Calculations on Ce$_2$CuRuSi$_2$ (space group P$\bar{4}$m2, No. 115) (+1.5% biaxial strain in the (001) plane) with SevenNet-l3i5 (machine-learned potential) yield a volume of 19.5 Å³/atom.

Calculations on Ba2CoPtN (space group P4/mmm) with RPA@r²SCAN (remark: not the ground state; doubtful) yield an energy of formation of -0.52 eV/atom.

With HSE06+D3(BJ), we obtain for C$_{40}$H$_{60}$N$_2$O$_6$ (space group P$\bar{1}$, No. 2) (at 4 GPa) a computed smallest direct gap of 1.597 eV. As measured, C40H60N2O6 (P-1) has an optical gap of 1.91 eV (film, optical absorption).

Calculations on a nanosheet of indium(III) iodide (InI$_3$) with DFT (LDA) yield an ionization energy of 6.38 eV.

With DFT-r2SCAN, we obtain for CdO$_6$Zn$_5$ (space group P3m1, No. 156) an energy of formation of -1.55 eV/atom.

Calculations on Ba$_2$SnTe$_3$ (space group C2/c, No. 15) (+1.5% biaxial strain in the (001) plane, other dimensions held) with DFT-r2SCAN (remark: doubtful) yield a hole mass (harmonic mean over directions) of 1.206 m_e.

With DFT-PBEsol, we obtain for Co$_7$Zr (space group P$\bar{6}$m2, No. 187) (on the lattice of TiCo7) a density of states within about 0.2 eV of the Fermi level of 1.181 states/eV per atom, a spin polarisation near the Fermi level of -38.98 %, a shear modulus (Hill average) of 93.60 GPa, a Young's modulus (Hill average) of 251.8 GPa, an elastic constant C11 of 390.7 GPa and an elastic constant C12 of 246.3 GPa.

Calculations on Te3As4 (space group R-3m) (+1.5% uniaxial strain along [0001]) with r²SCAN+D3(BJ) (remark: doubtful: the k-mesh, or the interpolation on it, may be too coarse) yield a density of states within about 0.4 eV of the Fermi level of 0.198 states/eV per atom.

With DFT-PBEsol, we obtain for ordered PbS$_{0.6}$Se$_{0.4}$ (space group Immm, No. 71) a bulk modulus of 57 GPa.

Calculations on NbNiSi (space group Imma, No. 74) with PBEsol+DMFT yield a largest lasting moment of a d shell in the paramagnet of 0.085 μB, a largest instantaneous moment of a d shell of 1.722 μB and a mass enhancement of the quasiparticles of 1.229.

Calculations on NbNi$_2$Rh (space group P4/mmm, No. 123) with DFT (LDA) yield a computed band gap of 0.00 eV.

With DFT-r2SCAN, we obtain for BaNaP (space group F$\bar{4}$3m, No. 216) an energy of formation of -0.94 eV/atom.

Calculations on Cu$_6$GaSb (space group Pmm2, No. 25) (at 15 GPa) with DFT-r2SCAN yield a volume of 12.1 Å³/atom.

With DFT-PBEsol, we obtain for 2H-CuAlO2 (space group P63/mmc) (+1.6% uniaxial strain along [11-20]) an energy relative to the unstrained cell of 1.793 meV/atom and a uniaxial stress, positive in tension of 4.092 GPa.

With vdW-DF-cx, we obtain for C3H9In (space group P42/n) (remark: doubtful) a hole mass (harmonic mean over directions) of 5.565 m_e.

With DFT-PBEsol, we obtain for Al$_4$Ba (space group I4/mmm, No. 139) (+1.5% biaxial strain in the (001) plane) (remark: without LO-TO splitting) a top optical phonon of 337 cm-1.